Computed values

NaLa2RuO6 [P21/c], Ba substituting for La, 1 in 8 by HISS (remark: not the ground state; doubtful: the cells may be in different spin or electronic states, so their differences needn't come from the stated change) -> calculated maximum gap around the Fermi energy 1.207 eV, calculated E_LUMO − E_HOMO 1.002 eV
CsP2H3O6 [#2], neutral oxygen vacancy defect (site 2 of 6), 24-atom cell by HSE06 hybrid DFT -> calculated maximum gap around the Fermi energy 6.492 eV, calculated E_LUMO − E_HOMO 6.492 eV
RbC2O2 [#2], substitutional silicon on the carbon site, 1 in 12 by DFT-LDA -> calculated maximum gap around the Fermi energy 2.382 eV, calculated E_LUMO − E_HOMO 2.382 eV
RbLiZnO2 [#119] by r2SCAN+rVV10 -> calculated maximum gap around the Fermi energy 2.830 eV, calculated E_LUMO − E_HOMO 2.830 eV
Cd2GeAs4 [#62] by M05-2X -> calculated maximum gap around the Fermi energy 2.870 eV, calculated E_LUMO − E_HOMO 2.870 eV
orthorhombic beryllium silicon nitride [#33], substitutional gold on the beryllium site, 1 in 8 by DD-r2SCANH -> calculated maximum gap around the Fermi energy 3.785 eV, calculated E_LUMO − E_HOMO 2.303 eV, total magnetic moment per cell 1 μB, largest on-site spin moment 0.387 μB
In2GaSe2S [#156] by DFT-LDA -> calculated maximum gap around the Fermi energy 0.304 eV, calculated E_LUMO − E_HOMO 0.304 eV
magnesium heptaboride [#74] by HISS+SOC -> calculated maximum gap around the Fermi energy 2.499 eV, calculated E_LUMO − E_HOMO 2.499 eV; vs expt.: band gap 1.9 eV (single crystal, UV-vis spectroscopy)
InGa2Al3P6 [#115] by r2SCAN meta-GGA -> calculated maximum gap around the Fermi energy 1.875 eV, calculated E_LUMO − E_HOMO 1.875 eV
Sn12GeSiO16 [#156], neutral native tin interstitial, 30-atom cell by HSE06 hybrid DFT -> calculated maximum gap around the Fermi energy 2.018 eV, calculated E_LUMO − E_HOMO 0.000 eV
Ca2PbI6 [P-31m], neutral O interstitial, 27-atom cell by HSE03 -> calculated maximum gap around the Fermi energy 2.857 eV, calculated E_LUMO − E_HOMO 2.857 eV
CuCdAlS3 [#8], neutral cadmium-on-aluminum antisite defect, 36-atom cell by DFT-LDA -> calculated maximum gap around the Fermi energy 0.793 eV, calculated E_LUMO − E_HOMO 0.000 eV